Computed values

* GaB2N2P [P3m1]: PET-OMAD-S (machine-learned potential) (remark: without LO-TO splitting) maximum zone-center phonon frequency (no LO-TO splitting) 956 1/cm
* cubic neodymium aluminate: PBEsol (remark: not the ground state) volume per atom 10.3 A^3/atom [observed: NdAlO3 (R-3c): volume 10.69 Å³/atom (diffraction)]
* SnPb₂GeS₄, freestanding sheet: LDA cell parameter a 3.973 angstrom, lattice parameter b 4.153 angstrom, nearest-neighbor distance averaged over all atoms 2.559 angstrom, thickness between the outermost atoms 8.305 angstrom
* MoTaN₂ [P3̄m1]: PBEsol (remark: doubtful: it includes the strain energy of another functional's geometry) ΔEf -0.88 eV per atom
* Zn₂HgSe₃ [Immm], at p = 5 GPa: PBEsol cell parameter a 3.734 angstrom, lattice parameter b 5.308 angstrom, c 11.39 angstrom, ρ 8.356 g/cm^3, nearest-neighbor distance averaged over all atoms 2.584 angstrom, shortest Se nearest-neighbour distance 2.549 angstrom
* WHfLi₂O₆ [R3]: mBJ theoretical E_gap 4.02 eV
* CrCTe [Pmn2₁], (010) plane strained biaxially by +2%: r2SCAN magnetization M 0.74 μB per atom
* Li₂O (lithium oxide) [Pn3̄m]: PBE volume per atom 12.1 A^3/atom [observed: Li2O (Fm-3m): volume 8.26 Å³/atom (diffraction)]
* Ba₂OBr₂ [Cmmm]: HSE06@PBE theoretical Eg^dir 4.759 eV
* K₃ClI₂ [P3̄m1], (112̄0) plane strained biaxially by -1.2%: MACE-MPA-0 (machine-learned potential) volume per atom 40.5 A^3/atom
* Cu₂PtCo [P2/m]: MACE-MPA-0 (machine-learned potential) bulk elastic modulus 175 GPa
* cubic perovskite barium titanate, +1% uniaxial deformation along [110]: WC theoretical E_gap 1.73 eV [observed: unstrained BaTiO3 (Pm-3m): band gap 3.41 eV (thermal gap from high-temperature equilibrium conductivity (above 600 C), conductivity minimum vs PO2)]
* Ga₃AlP₃As [Cm]: PBE ⟨dNN⟩ (Al site, 4-fold coordination) 2.412 angstrom
* Sc3PbB [Pm-3m], at 6 GPa: r2SCAN cell parameter a 4.580 angstrom, ρ 6.100 g/cm^3, nearest-neighbor distance averaged over all atoms 2.480 angstrom, ⟨dNN⟩ (Pb site, 12-fold coordination) 3.238 angstrom [observed: Sc3PbB (antiperovskite, Pm-3m) at ambient pressure: a = 4.622 Å]
* CoFe₅ [P3̄m1], (0001) plane strained biaxially by -0.8%: r2SCAN magnetization M 2.52 μB per atom
* Nb₂PbLi₂O₇ [I4/mmm]: PBE ΔEf -2.36 eV per atom
* AlB3N3As [Pmm2]: r²SCAN+D3(BJ) (remark: doubtful) electron effective mass m* 0.62 m0
* Y₂MgTe₄ [P6̄m2], (0001) biaxial strain, ε∥ = +2%, ε⊥ = 0: r2SCAN electron effective mass m* 1.02 m0
* NaSnP [P63mc], +1% biaxial strain in the (10-10) plane: GW (G0W0@PBE) theoretical E_gap 0.94 eV [observed: unstrained NaSnP (P63mc): optical gap 0.95 eV (from a Tauc plot for an indirect gap, at an unstated temperature, by diffuse reflectance)]
* fluorite-type copper dialuminide [Fm3̄m]: LDA average DOS within approximately ±0.2 eV of the Fermi level 0.286 states/eV per atom, average vF 11.29 10⁵ m/s
* Sc3AlO6 [R-3]: LDA volume per atom 10.5 A^3/atom
* Ge3SnS2Te2 [P4/mmm]: PET-OMAD-S (machine-learned potential) volume per atom 24.1 A^3/atom
* Al₂InPAs₂ [Imm2], cell parameters taken from GaAl₂PAs₂: PBE nearest-neighbor distance averaged over all atoms 2.389 angstrom, ⟨dNN⟩ (In site, 4-fold coordination) 2.558 angstrom
* H₄NF phase I, (0001) plane strained biaxially by +0.5%: LDA (remark: doubtful) reciprocal of the direction-averaged inverse hole effective mass 5.357 m0